Compound & Symmetry & Case & experiment & Theory & Remark & Atomic volume [Å³/atom] \\
\hline
Zr$_4$GaC$_2$P & P-6m2 & - & - & LDA & - & 16 \\
Ta2Ti2Ru & I4/mmm & - & - & r²SCAN & - & 17 \\
ZrPtS$_3$Te & P3m1 & biaxially strained by +0.5% in the (0001) plane & - & HSE06+D3(BJ) & - & 21 \\
MoSbF6 & R-3 & - & - & HSE06 & doubtful: it relaxed to a cell whose proportions differ from the given one's by over 8% & 18 \\
Ga3AlNAs3 & Pm & +1% biaxial strain in the (001) plane & - & B3LYP & - & 20 \\
Sn$_3$Pb$_3$Si$_2$ & P3m1 & biaxially strained by +0.5% in the (0001) plane & - & r²SCAN & - & 34 \\
Hg4S3Se & Pmn21 & - & - & r²SCAN & - & 27 \\
BaTiS$_3$ (barium titanium trisulfide) & Cmmm & - & BaTiS3 (P63/mmc): volume = 22.92 Å³/atom (diffraction) & HSE06 & - & 22 \\
Zr$_2$C (dizirconium carbide) & P-31m & - & - & rSCAN & - & 17 \\
NbRu$_5$ & Cmmm & - & - & BEEF-vdW & - & 15 \\
Ti$_2$Ir & I4/mcm & - & - & AM05 & - & 16 \\
Sr$_4$Se$_2$BrCl$_3$ & Cm & - & - & PET-MAD-S 1.6 (machine-learned potential) & - & 32 \\
Ti$_2$MoNi & P4/mmm & - & - & OFR2 & - & 14 \\
Zn$_2$HgBeMg$_2$Te$_4$S$_2$ & P1 & - & - & PBEsol & - & 26 \\
MgHg$_2$Pb$_2$S$_5$ & Imm2 & - & - & HSE06 & - & 29 \\
In$_6$GaN$_2$As$_5$ & R3m & - & - & PBEsol & - & 24 \\
MoN & P63/mmc & - & MoN (P63mc): volume = 10.01 Å³/atom (diffraction) & HISS & - & 10 \\
Tl$_2$AlGaS$_4$ & I-42m & - & - & LDA & - & 23 \\
CuInTe2 & I-42d & - & volume = 29.33 Å³/atom (diffraction) & r2SCAN+D3(BJ) & - & 30 \\
RuRh3 & I4/mmm & - & - & PBEsol & - & 13 \\
ScPdAuSn & F-43m & - & - & PET-MAD-S 1.6 (machine-learned potential) & - & 19 \\
V$_2$B$_3$ & Cmcm & biaxially strained by -1% in the (001) plane & unstrained V2B3 (Cmcm): volume = 8.41 Å³/atom (diffraction) & MACE-MPA-0 (machine-learned potential) & - & 8 \\
Ag$_2$HgSnS$_2$Te$_2$ & Fmm2 & - & - & HISS+SOC & - & 29 \\
Sr$_3$Sc$_2$Li$_2$O$_5$Se$_2$ & I4/mmm & - & - & MACE-MPA-0 (machine-learned potential) & - & 17 \\
CaAg$_2$In & Fm-3m & - & - & HSE06 & - & 22 \\
SrAg$_2$Te$_2$ & P-3m1 & - & - & PET-OMAD-S (machine-learned potential) & - & 28 \\
MgZr$_2$In & Fmmm & - & - & r²SCAN & - & 22 \\
CrRu$_2$In & R-3m & - & - & HSE06 & not the ground state; doubtful & 15 \\
BaCaIn2AsP & C2/m & - & - & PBEsol & - & 28 \\
Sc$_2$HfN$_2$ & Immm & - & - & r²SCAN & - & 14 \\
InAl$_3$P$_4$ & Amm2 & - & - & GFN1-xTB (tight binding) & - & 23 \\
CuBi3O6 & P2/m & - & - & HSE06 & - & 15 \\